In the lab, LiGaO2 (Pna21) shows a volume of 10.75 Å³/atom (diffraction). With r2SCAN+U+rVV10, we obtain for alpha-lithium gallate (treated as non-magnetic) a V/N of 8.7 Å³/atom.

With HSE06, we obtain for Li3N (space group Fm-3m) a calculated E_g (direct) of 5.70 eV.

With r2SCAN, we obtain for Li5Tm3Mg2N6 (space group P-3m1) a ΔH_f of -1.15 eV per atom.

With r2SCAN+rVV10, we obtain for RbSrBr3 (space group Cmcm) a magnetization M of 0.00 μB per atom.